DFT results

[DFT (PBEsol)] Li₂PdSb (lithium palladium antimonide) [No. 216] (remark: without LO-TO splitting): highest phonon wavenumber at q = 0 (without LO–TO splitting) = 367 1/cm
[revPBE] Y-Hg compound YHg [No. 221]: volume = 25.2 Å³/atom; vs measured: volume 24.92 Å³/atom (diffraction)
[DFT (PBEsol)] Ru-Ir-Cu-Ag compound RuIrCuAg [No. 99]: K0 = 215 GPa
[DFT (PBEsol)] AlB2-type VB2 [P6/mmm], +6.75% shear strain between [0001] and [11-20]: DOS within ~0.2 eV of EF = 0.392 states/eV per atom, Fermi-surface average of vF = 5.008 10⁵ m/s, orientationally averaged unscreened plasma frequency = 6.134 eV, direction-averaged ρλ = 7.139 10⁻¹⁶ Ω m², E(ε) − E(0) = 26.44 meV atom⁻¹, tangential stress = 16.48 GPa
[DFT (PBEsol)] zinc blende boron phosphide [No. 216], +2.4% uniaxial strain parallel to [111]: K0 = 157 GPa; vs measured: unstrained BP (zinc blende, F-43m): bulk modulus 173 GPa (elastic measurements)
[DFT (PBEsol)] boron nitride [No. 216], -4.5% biaxial (001) strain at constant perpendicular cell length: mean distance to the closest neighbouring atom = 1.516 Å, distance from boron to the closest atom in its first coordination shell = 1.516 Å, maximum first-shell B–neighbour separation r_max = 1.516 Å
[DFT-LDA] copper: volume = 10.8 Å³/atom; vs measured: volume 11.49 Å³/atom (180 K, diffraction)
[DFT (PBEsol)] AlGaN₂ (aluminum gallium nitride) [No. 166] (remark: doubtful): hole effective mass (harmonic mean over directions) = 0.895 m0
[DFT (PBEsol)] InTiAlP₃ (indium titanium aluminum phosphide) [No. 156]: magnetic moment per atom = 0.15 μ_B/atom
[r2SCAN meta-GGA] Zr-Ir compound Zr₂Ir [No. 140]: cell parameter a = 6.504 Å, cell length c = 5.779 Å, density = 10.18 g cm⁻³, mean distance to the closest neighbouring atom = 2.805 Å; vs measured: a = 6.512, c = 5.673 Å
[AM05] Sc2CuAu [P4/mmm]: volume = 17.7 Å³/atom
[HSE06@PBE] MgO [Fm-3m], -1% biaxial strain in the (111) plane: calculated minimum direct energy gap = 6.659 eV; vs measured: unstrained MgO (Fm-3m): band gap 7.8 eV
[DFT (PBE)] BeZnS₂ (beryllium zinc sulfide) [No. 156] (remark: doubtful): electron band mass = 0.25 m0
[r2SCAN meta-GGA] 3R-copper gallium oxide: formation enthalpy = -1.54 eV per atom
[DFT (PBEsol)] T2-MgAl₂C₂ [No. 164], -1% uniaxial strain parallel to [112̄0]: electron band mass = 0.36 m0
[DFT (PBEsol)] hcp Hf [P63/mmc], at 4 GPa: ΔV/V0 = -3.286 %
[DFT (PBEsol)] half-Heusler YNiSb, biaxially strained by +1.2% in the (001) plane: volume = 20.9 Å³/atom; vs measured: unstrained YNiSb (F-43m): volume 20.96 Å³/atom (diffraction)
[HSE06@PBE] magnesium metagermanate ilmenite, P = 8 GPa: calculated energy gap = 6.16 eV; vs measured: MgGeO3 (Pbca) at ambient pressure: optical gap 5.68 eV (polycrystal, 295 K, diffuse reflectance)
[DFT (PBEsol)] Ti-Ta-Nb compound TiTaNb₂ [No. 99], lattice fixed to that of TiTaW₂: DOS within ~0.2 eV of EF = 1.516 states/eV per atom, Fermi-surface average of vF = 4.118 10⁵ m/s, orientationally averaged unscreened plasma frequency = 7.440 eV, Drude ħω_p (ab-plane component) = 7.770 eV, bare c-axis plasma frequency ωp,c = 6.732 eV, direction-averaged ρλ = 4.535 10⁻¹⁶ Ω m²
[DFT (PBEsol)] SrAgP [P63/mmc]: cell parameter a = 4.353 Å, cell length c = 8.242 Å, density = 5.560 g cm⁻³, mean distance to the closest neighbouring atom = 2.759 Å; vs measured: a = 4.409 Å (X-ray diffraction)
[GFN1-xTB (tight binding)] Ti₃HfCN₃ [No. 99]: wavenumber of the lowest-lying optical phonon at the Brillouin zone centre (negative if imaginary) = 108.3 1/cm
[DFT (PBE)] calcium oxide (remark: without LO-TO splitting): highest phonon wavenumber at q = 0 (without LO–TO splitting) = 257 1/cm; vs measured: highest zone-centre phonon 311 cm⁻¹
[r2SCAN meta-GGA] ReC₂ (rhenium carbide) [No. 194]: density = 12.03 g cm⁻³, mean distance to the closest neighbouring atom = 2.104 Å, cell parameter a = 3.167 Å, cell length c = 6.683 Å, mean bond length between the C site and its 3 nearest neighbours = 2.106 Å
[PET-OMat-S (machine-learned potential)] WSiC₂ [No. 186]: elastic stiffness coefficient c44 = 69.71 GPa, Hill-averaged Poisson ratio = 0.320, longitudinal sound velocity vl (polycrystalline) = 6.316 km/s, transverse acoustic velocity vT in polycrystalline form = 3.248 km/s, Debye temperature from elastic constants = 476.8 K